Pd2PtGa (P4/mbm, tetragonal) was studied in DFT (r2SCAN), where its states at Fermi level with spin-orbit coupling equals 0.64 per eV per atom.
Within DFT (r2SCAN), Mg8Pd2Sn (Imm2, orthorhombic) is found to have a resistivity times mean free path along worst axis of 20.5 ×10⁻¹⁶ Ω m².
Within DFT (r2SCAN), ordered LaIn0.5Ga0.5 (P4/mmm, tetragonal) is found to have an energy of formation of -0.63 eV per atom.
Within DFT (r2SCAN), Nb14MoGa (P4/mmm, tetragonal) is found to have an electrons per atom (filled shells, Ga 4p) of 2.3 and a band centre from the Fermi level (filled shells, Ga 4p) of -2.73 eV.
Experiment gives AgHgAsS3 (Cc) an optical gap of 1.9 eV (at an unstated temperature) and a band gap of 1.9 eV (powder). laffittite (AgHgAsS3) was studied in hybrid DFT (HSE06), where its calculated least direct gap equals 2.24 eV, its calculated band gap with spin-orbit coupling equals 2.09 eV and its calculated least direct gap with spin-orbit coupling equals 2.24 eV.
NbW2Se4S2 (R3m, rhombohedral) was studied in r2SCAN+rVV10, where its net moment equals 0.00 μB per atom.
Within DFT (r2SCAN), La2Ru2In (C2/c) is found to have a nearest neighbours (La–Ru) of 2.53 Å and a nearest neighbours (Ru–In) of 2.78 Å.
Mn5AuCl12 (C2/m, monoclinic) was studied in r2SCAN+U+rVV10, where its energy of formation equals -1.38 eV per atom.
Within r2SCAN+rVV10, C19H17NaO19Zn3 (P1) is found to have a mean Bader basin volume (Na) of 8.5 Å³, a mean Bader basin volume (Zn) of 9.3 Å³, a mean Bader basin volume (H) of 3.5 Å³, a mean Bader basin volume (C) of 8.5 Å³ and a mean Bader basin volume (O) of 16.1 Å³.
Ba2Ir4Si5 (Cmcm, orthorhombic) was studied in DFT (r2SCAN), where its electrons per atom (filled shells, Ba 5p) equals 6.0, its band centre from the valence band top (filled shells, Ba 5p) equals -13.21 eV, its electrons per atom (filled shells, Ir 5d) equals 8.1, its band centre from the valence band top (filled shells, Ir 5d) equals -3.46 eV, its electrons per atom (filled shells, Si 3p) equals 2.9 and its band centre from the valence band top (filled shells, Si 3p) equals -3.71 eV.
Within r2SCAN+rVV10, Ag2PbPdBr8 (P2/m, monoclinic) is found to have an energy of formation of -0.49 eV per atom.
Within r2SCAN+rVV10, C2H8Li2N10O3 (P-1) is found to have a shear modulus of 12.3 GPa, a Young's modulus of 32.5 GPa, a Poisson ratio of 0.32, a density of 1.73 g/cm³, a hydrostatic bulk modulus of 26.8 GPa and a universal anisotropy index of 2.0.